DFT results

Task: estimate the HSE06 result for cubic K2LiAlH6 (P = 3 GPa).
Answer: calculated direct band gap 4.376 eV

Task: estimate the HSE06 result for HgPb2Cl4 (space group C2/m) (on the lattice of HgPb2Br4).
Answer: calculated direct band gap 2.898 eV

Q: What does TPSSh give for Pb2TiSnO6 (space group P4mm)?
A: The calculated direct band gap is 2.881 eV.

Q: What does DD-r²SCANH give for MgGa2Te4 (space group P-42m)?
A: The calculated direct band gap is 1.680 eV.

Task: estimate the r²SCAN0 result for Ag2LaYSe4 (space group P2/m) (constrained to the Na2LaYSe4 lattice).
Answer: calculated direct band gap 3.729 eV

Q: What does HSE06 give for pyroxene-type BiGaO3 (+1.5% (010) biaxial strain, out-of-plane dimension fixed)?
A: The calculated direct band gap is 3.152 eV.

Task: estimate the HSE06 result for CsYIn2I4Br2 (space group P1) (-1% uniaxial strain along [001]).
Answer: calculated direct band gap 3.133 eV

Task: estimate the PBEsol result for AlTaO4 (space group P2/c) (on the lattice of AlVO4).
Answer: calculated direct band gap 3.990 eV

Task: estimate the HISS result for KNaAsH (space group P3m1).
Answer: calculated direct band gap 2.087 eV, direction-averaged hole mass m_h (harmonic mean) 0.846 mₑ, isotropic shear modulus μ (Hill approximation) 8.41 GPa, Young's modulus (Voigt–Reuss–Hill average) 21.67 GPa, elastic modulus C11 43.07 GPa and elastic modulus C12 16.83 GPa

Q: What does HSE12 give for AlAsO4 (space group Cmmm)?
A: The calculated direct band gap is 4.094 eV.

Task: estimate the vdW-DF-C09 result for MgHg2Zn2Te5 (space group I-4m2).
Answer: calculated direct band gap 0.452 eV

Q: What does HSE06 give for Sc4SnO8 (space group C2/m) (on the lattice of Ga4SnO8)?
A: The calculated direct band gap is 5.916 eV.

Task: estimate the HSE06 result for VNO (space group P2_1/c) (constrained to the NbNO lattice).
Answer: calculated direct band gap 1.361 eV

Task: estimate the r²SCAN+rVV10 result for SrZnO2 (space group Cmcm) (constrained to the BaZnO2 lattice).
Answer: calculated direct band gap 2.141 eV
When SrZnO2 (Pnma) is measured, the band gap is 3.95 eV (nanostructure, optical absorption edge).

Task: estimate the DD-r²SCANH result for Zn2SiO4-II (P = 6 GPa).
Answer: calculated direct band gap 6.683 eV
Experiment gives Zn2SiO4 (willemite, R-3) at ambient pressure a band gap of 5.4 eV.

Q: What does PBEsol+D3(BJ) give for MgIn2SnAs4 (space group I-42m) (P = 0.5 GPa)?
A: The calculated direct band gap is 0.331 eV.